Simulation summary

r²SCAN gives the KBr3 (11-20) surface in R-3m, No. 166 (10.6 Å film) an ionisation energy of 6.5 eV.
optB88-vdW predicts that Lu replacing In in InSiTe3 in P-31m, No. 162 (1 in 6) (remark: doubtful: it includes the strain energy of another functional's geometry) has a substitutional energy of -2.5 eV.
WC predicts that Sc2Zn2Si in C2/m, No. 12 has a density of states within about 0.4 eV of the Fermi energy of 0.668 states/eV per atom.
PBEsol+DMFT gives Sr2TiRuO6 in Fm-3m, No. 225 a largest long-lived d-shell local moment in the paramagnetic state of 1.531 Bohr magnetons and a largest instantaneous d-shell magnetic moment of 1.978 Bohr magnetons.
PBEsol predicts that the Sc4ZrPd5 (101) surface in P4/mmm, No. 123 (9.5 Å film) has an electron work function of 3.8 eV.
PBEsol gives Y2Ni2Al3Ga in Cm, No. 8 a K0 of 99 GPa.
PBEsol predicts that the neutral Fe vacancy in GdFe2B2 in I4/mmm, No. 139 (25-atom cell, from the pure elements) has an E_f of 3.0 eV.
PBEsol gives Mg2HfTiP2N2 in P-1, No. 2 a density of states within about 0.4 eV of the Fermi energy of 0.129 states/eV per atom and a ΔH_mix relative to Mg2HfTiN4 (P-1) and Mg2HfTiP4 (P-1) of 415.5 meV atom⁻¹.
r²SCAN+D3(BJ) gives a sheet of HfTiSe2Te2 in Cm (1 layer) a cleavage energy Ecl of 0.4 J/m^2.
HSE06+D3(BJ) predicts that a 2D slab of TaPdNiTe3 in P21/m, No. 11 (1 layer) (remark: doubtful: it includes the strain energy of another functional's geometry) has an E_form of -0.3 eV atom⁻¹.
HSE06 gives neutral antisite Ga on the Al sublattice (site 5 of 5) in GaAl7N8 in Amm2, No. 38 (64-atom cell) a calculated maximum gap around the Fermi energy of 4.285 eV and a calculated HOMO-LUMO gap of 4.285 eV.
r²SCAN gives SrIr4Ga2Ge4 in I-42m, No. 121 a V/N of 18 Å^3/atom.
When bulk TlBr (Pm-3m) is measured, the smallest direct gap is 3.02 eV. r²SCAN+rVV10 predicts that a 2D slab of TlI-type TlBr (2 layers) has a calculated minimum direct energy gap of 2.916 eV.
Experimentally, MnI2O6 (P21) has an ordered moment of 4.26 μB (for Mn, 1.6 K, neutron powder diffraction). HSE06 predicts that MnI2O6 in P21, No. 4 (remark: not the ground state) has a calculated maximum gap around the Fermi energy of 3.293 eV, a calculated HOMO-LUMO gap of 3.293 eV and a maximum spin magnetic moment on a single atom of 4.572 Bohr magnetons.
BEEF-vdW gives Li replacing Ni (site 2 of 2) in FeCoNiB3 in Cm, No. 8 (1 in 6) (remark: doubtful: it includes the strain energy of another functional's geometry) a substitutional energy of 0.6 eV.
GW (G₀W₀@PBE) gives Si replacing Ge in LiScPtGe in F-43m, No. 216 (1 in 8) a calculated maximum gap around the Fermi energy of 1.244 eV and a calculated HOMO-LUMO gap of 1.244 eV.